DFT results

wurtzite MgO (P63mc) was studied in HSE06@PBE, where its theoretical largest spacing between adjacent energy levels near the Fermi level equals 5.150 eV and its theoretical highest occupied to lowest unoccupied eigenvalue gap equals 5.150 eV. Experimentally, MgO (rock-salt, Fm-3m) has a band gap of 8.0 eV (approximate value).
Within PBE+D3(BJ), rhombohedral Al3As3In2P2 (R3m) is found to have an effective mass of electrons of 0.08 mₑ.
an orthorhombic AlCu(001) slab (Pmmn) (20.7 Å film) was studied in r²SCAN, where its DOS within ~0.2 eV of E_F equals 0.293 states/eV per atom.
hexagonal Ge3La2Pd4Zn3 (P6/mmm) was studied in PET-OMat-S (machine-learned potential), where its Hill shear modulus equals 35.16 GPa, its E_VRH equals 93.37 GPa, its C11 equals 141.8 GPa, its C12 equals 61.45 GPa, its C13 equals 64.85 GPa and its C33 equals 146.9 GPa.
Within PBE+D3(BJ), a trigonal AsGaIn2N2(11-20) slab (P3m1) (3.6 Å film) is found to have an ionization potential of 5.1 eV.
K4Ta3NbS12 (R3m) was studied in PBEsol (remark: doubtful: the cell and its end members may not have kept one structure), where its energy relative to the composition-weighted average of KNbS3 and KTaS3 in their R3m forms equals -0.214 meV per atom.
TiS (P63/mmc) was studied in WC, where its DOS within ~0.4 eV of E_F equals 0.639 states/eV per atom.
a B2 AlNi(110) slab (Pm-3m) (12.3 Å film) was studied in PBEsol, where its WF equals 4.9 eV. When it is measured, the work function is 4.81 eV (CsCl structure (B2), (110) face, photoemission low-energy cutoff).
CoNiGeSi (Pmc21) was studied in PBEsol, where its atomic volume equals 12 Å³ per atom.
Within r²SCAN, substitutional Bi on the Si site (site 4 of 4) in monoclinic IrSi4Ti3 (Pm) (12.5% Bi) is found to have a DOS within ~0.4 eV of E_F of 0.552 states/eV per atom.
an orthorhombic TiW(010) slab (Cmmm) (13.7 Å film) was studied in optB88-vdW, where its DOS within ~0.2 eV of E_F equals 1.486 states/eV per atom.
Substitutional P on the Se site in a sheet of ordered AlTe0.5Se0.5 (1 in 9) was studied in MACE-MPA-0+D3(BJ) (machine-learned potential), where its substitution energy equals 1.1 eV.
The (001) surface of TaNb2C3 (Immm) (4.8 Å film) was studied in PBE, where its surface formation energy equals 3.1 J/m².
a rhombohedral ordered Mg0.5Zn0.5O(11-20) slab (R3m) (9.8 Å film) was studied in WC, where its conduction band minimum below the vacuum level equals 3.8 eV.
Within r²SCAN, a neutral interstitial Cu atom in zinc-blende InN (32-atom cell, N-rich) (remark: doubtful) is found to have an energy of formation of 2.6 eV.
Within PBE+D4, rock-salt NaCl (Fm-3m) is found to have a theoretical VBM–CBM gap of 5.1 eV. As measured, it has a band gap of 8.75 eV.
orthorhombic NbO5Ta (Pmm2) was studied in HSE06, where its theoretical largest spacing between adjacent energy levels near the Fermi level equals 3.370 eV and its theoretical highest occupied to lowest unoccupied eigenvalue gap equals 3.370 eV.
Within PET-OMat-S (machine-learned potential), rhombohedral As6In7Sb (R3m) is found to have a heat of formation of -0.2 eV atom⁻¹.
Substitutional F on the O site in tetragonal HfO2 (P42/nmc) (25% F) was studied in TPSS (remark: doubtful), where its net spin magnetisation per cell equals 0.939 μ_B and its largest local spin magnetic moment μ_spin equals 0.584 μ_B.
A sheet of Hf4S3TeSe4 was studied in HSE06, where its ionization potential equals 5.5 eV.
orthorhombic B4OsRu (Pmm2) was studied in PET-OMat-S (machine-learned potential), where its Hill shear modulus equals 171.4 GPa and its E_VRH equals 428.7 GPa.
Within PBEsol, α-Pt2Si is found to have a cell parameter a of 3.929 Å, a lattice parameter c of 5.946 Å, a crystallographic density D_x of 15.13 g cm⁻³, a nearest-neighbor distance averaged over all atoms of 2.464 Å and a min. internuclear distance of 2.464 Å. As measured, it has a = 3.948, c = 5.963 Å (diffraction) and a density of 16.268 g/cm³ (X-ray).
Substitutional Sb on the Ta site in a sheet of Se2Ta (25% Sb) was studied in r²SCAN, where its WF equals 5.6 eV.
a trigonal ordered PbS0.5Se0.5(11-20) slab (P3m1) (10.1 Å film) was studied in HSE06@PBE, where its theoretical minimum vertical band gap equals 1.977 eV. Experimentally, bulk PbS0.5Se0.5 (alloy, Fm-3m) has a band gap of 0.33 eV (300 K).
a tetragonal ordered NaBr0.5Cl0.5(110) slab (P4/mmm) (5.8 Å film) was studied in PBE+D3(BJ), where its ionization potential equals 6.7 eV.
Substitutional Sn on the Al site (next to 8 Al, 3 Mo and 1 Ti) in monoclinic Al6MoTi (C2/m) (1 in 18) was studied in r²SCAN, where its cell parameter a equals 9.282 Å, its b-axis length equals 3.819 Å, its lattice parameter c equals 7.651 Å, its average distance from the impurity site to the 12 nearest atoms equals 2.862 Å and its per-atom volume change ΔV/V_0 equals 2.066 %.
Within PBE, an orthorhombic ordered Hf0.5Zr0.5O2(010) slab (Cmmm) (6.9 Å film) is found to have an ionization potential of 7.5 eV.
half-Heusler PtSbSc was studied in r²SCAN, where its effective mass of electrons equals 1.12 mₑ.
rhombohedral Ge2MgO6Zn (R3) was studied in r²SCAN, where its theoretical largest spacing between adjacent energy levels near the Fermi level equals 3.719 eV and its theoretical highest occupied to lowest unoccupied eigenvalue gap equals 3.719 eV.
Within PBE, SnSi4Ge3C2 (Imm2) is found to have a mean C–neighbor distance (4 nearest neighbors) of 2.056 Å.
Within SevenNet-l3i5 (machine-learned potential), tetragonal CoMnPd6 (P4/mmm) is found to have an atomic volume of 15 Å³ per atom.
A neutral vacant B site (site 3 of 4) in trigonal ordered W0.5Mo0.5B2 (P-3m1) (48-atom cell, from the pure elements) was studied in PET-OMAD-S (machine-learned potential), where its energy of formation equals 2.6 eV.